[HSE06@PBE] Sb2Te3, two-dimensional crystal: ionization potential = 5.05 eV
[DFT (r2SCAN)] Sb2SeTe2, two-dimensional crystal, biaxial strain ε∥ = +1.5% (remark: doubtful): electron affinity = 4.77 eV
[SevenNet-0 (machine-learned potential)] Ga5AlPAs5 in P3m1, +0.5% uniaxial strain along [1-100]: energy relative to the unstrained cell = 0.138 meV/atom, uniaxial stress, positive in tension = 0.381 GPa
[GW (G0W0 from PBEsol)] tetragonal ZrTi3O8 in P-4m2, #115: calculated smallest direct gap = 3.874 eV
[DFT (PBEsol)] monoclinic Ag5CuSn2 in Pm, #6, uniaxial strain ∥ [100]: -1%: density of states within about 0.2 eV of the Fermi level = 0.254 states/eV per atom, energy relative to the unstrained cell = 0.478 meV/atom, uniaxial stress, positive in tension = -0.859 GPa
[DFT (PBEsol)] PtO2, two-dimensional crystal, biaxial strain ε∥ = +0.8%: ionization potential = 6.91 eV
[GLLB-SC] Hf3ZrO8 in P-42m: mean electron mass = 1.17 electron masses
[DFT (r2SCAN)] monoclinic Ga6AsSb5 in Cm, #8: shortest distance from Ga to its first shell of neighbours = 2.489 Å, longest distance from Ga to its first shell of neighbours = 2.677 Å
[DFT (PBE)] hexagonal NbCr2 in P63/mmc, #194: volume = 14.0 Å³ per atom [experiment: NbCr2 (Fd-3m): volume = 14.13 Å³/atom (diffraction)]
[DFT (r2SCAN)] orthorhombic Cr2SnO5 in Cmc21, #36: largest spin moment on one atom = 2.910 μB
[PBE0@PBE] orthorhombic HfZr3S8 in Amm2, #38: calculated smallest direct gap = 2.599 eV
[PBE+D3(BJ)] trigonal Ti2VSnSe8 in P-3m1, #164: density = 5.772 g/cm³, mean distance to the nearest neighbour = 2.576 Å, lattice constant a = 3.566 Å, lattice constant c = 23.43 Å, mean distance from the Ti site to its 6 nearest neighbours = 2.560 Å
[DFT (PBEsol)] AlBN2 in P3m1, -0.8% biaxial strain in the (0001) plane: lowest optical phonon at the zone centre (negative if imaginary) = 300.7 cm⁻¹, mean electronic relative permittivity = 4.943
[DFT (PBE)] tetragonal Li2CdNb2O7 in I4/mmm, #139: volume = 11.9 Å³ per atom
[DFT (PBEsol)] rhombohedral Cr2O3 in R-3c, #167, -1% isotropic strain within the (0001) plane: net moment = 0.00 μB per atom
[DFT (PBEsol)] HfVC in Pnma: density of states within about 0.4 eV of the Fermi level = 0.814 states/eV per atom